Simulation summary

| Formula | Space group | System | Functional | Remark | Result | experiment |
|---|---|---|---|---|---|---|
| NaReO4 | I41/amd | - | DFT-PBEsol | doubtful | mean NN distance 1.841 Å | - |
| Pb2BiTaO6 | Pmm2 | - | rVV10 | - | volume per atom 17.3 Å^3/atom | - |
| Sn2Ag3Ni3 | P4mm, no. 99 | P = 2 GPa | DFT-r2SCAN | - | calculated VBM–CBM gap 0.00 eV | - |
| fluorite-type copper dialuminide | Fm-3m, no. 225 | - | DFT-PBE | - | density 4.014 g/cm³; mean NN distance 2.509 Å; unit cell dimension a 5.794 Å; average distance from the Cu site to its 8 nearest neighbors 2.509 Å | CuAl2 (I4/mcm): density 4.35 g/cm³ |
| TiNi (nickel titanium) | P4/nmm, no. 129 | biaxial ε_∥ = +1%, (001) plane | DFT-r2SCAN | - | calculated VBM–CBM gap 0.00 eV | unstrained TiNi (austenite, Pm-3m): band gap 0 eV (metallic, no gap) |
| cubic perovskite lead metastannate | - | - | GW (G₀W₀@PBE) | - | calculated VBM–CBM gap 3.08 eV | PbSnO3 (Fd-3m): band gap 2.8 eV (powder, UV-vis diffuse reflectance) |
| ordered Ga0.5Al0.5N | P3m1, no. 156 | - | DFT-PBEsol | - | Debye temperature from elastic constants 727.7 K | - |
| WO3 | P-421m | +1.5% biaxial strain in the (001) plane, other dimensions held | DFT-PBE | - | mean NN distance 1.797 Å; d_min(W–first shell) 1.786 Å; longest center-to-vertex distance in the W coordination polyhedron 2.158 Å | - |
| ordered In0.5Al0.5N | P4/mmm, no. 123 | keeping the GaAlN2 lattice | DFT (LDA) | - | calculated smallest valence-to-conduction band gap at the same k-point 3.642 eV | In0.5Al0.5N (alloy, wurtzite, P63mc): optical gap 2.56 eV (film, sputtered on sapphire, degenerate n-type 10^20-10^21 cm-3, Burstein-Moss shifted) |
| Cs2NaAlH6 | Fm-3m | - | HSE03 | - | calculated VBM–CBM gap 3.09 eV | - |
| VTiO4 | I-4m2, no. 119 | biaxial ε_∥ = +3.6%, (001) plane | DFT-HSE06 | - | maximum spin magnetic moment on a single atom 0.801 μB | - |
| NbInO2S2 | P21, no. 4 | - | DFT-PBEsol | - | speed of sound (shear waves, polycrystal) 2.661 km/s; Debye temperature from elastic constants 352.1 K | - |
| Cu2GaScO4 | P-3m1 | - | vdW-DF-cx | without LO-TO splitting | highest phonon wavenumber at q = 0 (without LO–TO splitting) 737 cm^-1 | - |
| GeSi2N4 | R3m, no. 160 | P = 16 GPa | DFT-r2SCAN | - | volume per atom 8.4 Å^3/atom | - |
| Pb5SnSe6 | P2/m | - | DFT-r2SCAN | - | d_min(Sn–first shell) 3.037 Å; longest center-to-vertex distance in the Sn coordination polyhedron 3.037 Å | - |
| Co5CuO6 | P3m1, no. 156 | P = 8 GPa | DFT-PBE | - | unit cell dimension a 3.111 Å; lattice parameter c 15.66 Å; density 5.745 g/cm³; mean NN distance 1.908 Å; average distance from the Cu site to its 4 nearest neighbors 1.960 Å | - |
| GeCo | Pm-3m, no. 221 | AFM, alternating (111) planes | DFT-r2SCAN | doubtful: it includes the strain energy of another functional's geometry | energy relative to the ferromagnetically initialized state 212.6 meV per Co atom | - |
| CuCdO2 | Pmc21, no. 26 | - | DFT-PBE | doubtful | near-Fermi-level density of states (DOS, window half-width ≈ 0.2 eV) 0.013 states/eV per atom | - |
| CoRu2 | P63/mmc, no. 194 | - | DFT-PBEsol | - | density 11.65 g/cm³; mean NN distance 2.528 Å; unit cell dimension a 2.645 Å; lattice parameter c 12.28 Å; average distance from the Co site to its 12 nearest neighbors 2.587 Å | - |
| In3Ni2 | P-3m1, no. 164 | P = 9 GPa | DFT-PBEsol | - | unit cell dimension a 4.253 Å; lattice parameter c 5.168 Å; density 9.476 g/cm³; mean NN distance 2.566 Å; d_min(Ni–first shell) 2.563 Å; longest center-to-vertex distance in the Ni coordination polyhedron 2.863 Å | In3Ni2 (δ', D5_13, P-3m1) at ambient pressure: a = 4.39, c = 5.3 Å |
| ordered Sn0.25Si0.25Ge0.5 | R3m, no. 160 | - | PET-OMat-S (machine-learned potential) | - | volume per atom 25.8 Å^3/atom | - |
| FeLi2O3 | C2/m, no. 12 | biaxial ε_∥ = -1%, (001) plane | DFT-PBEsol | - | near-Fermi-level density of states (DOS, window half-width ≈ 0.4 eV) 0.417 states/eV per atom; maximum spin magnetic moment on a single atom 1.682 μB; strain-induced change in total energy 1.653 meV atom⁻¹; mean in-plane stress σ_∥ (positive = tensile) -3.082 GPa | - |
| SnSi5C6 | Pm | - | GFN1-xTB (tight binding) | - | conduction-band effective mass 0.42 m₀ | - |
| ZnGeN2 | R3m | - | PET-MAD-S 1.6 (machine-learned potential) | - | formation energy from the elements -0.19 eV/atom | - |
| HFeS2 | Cmcm, no. 63 | - | DFT (LDA) | doubtful | volume per atom 12.9 Å^3/atom | - |
| orthorhombic tungsten diphosphide | - | +1.2% axial strain in the [100] direction | PW91 | - | near-Fermi-level density of states (DOS, window half-width ≈ 0.2 eV) 0.182 states/eV per atom | - |
| Co2LiS2O2 | Cm, no. 8 | biaxial ε_∥ = +2.4%, (001) plane | LAK | doubtful | near-Fermi-level density of states (DOS, window half-width ≈ 0.4 eV) 0.478 states/eV per atom | - |
| La4Se3S | Pm-3m | - | PET-OMat-S (machine-learned potential) | - | minimum optical phonon frequency ω_min at the Γ point (imaginary modes negative) 60.80 cm^-1 | - |
| Pb2SnTiO6 | Amm2 | - | DFT-PBE | - | volume per atom 14.9 Å^3/atom | - |
| Sr5Si3 | I4/mcm | +1% biaxial strain in the (001) plane | DFT-PBEsol | - | volume per atom 31.4 Å^3/atom | unstrained Sr5Si3 (I4/mcm): volume 32.17 Å³/atom (298 K, diffraction) |
| TiCuKN2 | P-4m2, no. 115 | +1% (001) biaxial strain, out-of-plane dimension fixed | DFT-PBEsol | - | mean NN distance 2.177 Å; d_min(Cu–first shell) 2.022 Å; longest center-to-vertex distance in the Cu coordination polyhedron 2.022 Å | - |
| Y2Mn2O7 | Fd-3m | +0.75% biaxial strain in the (001) plane | SCAN | - | calculated VBM–CBM gap 2.10 eV | - |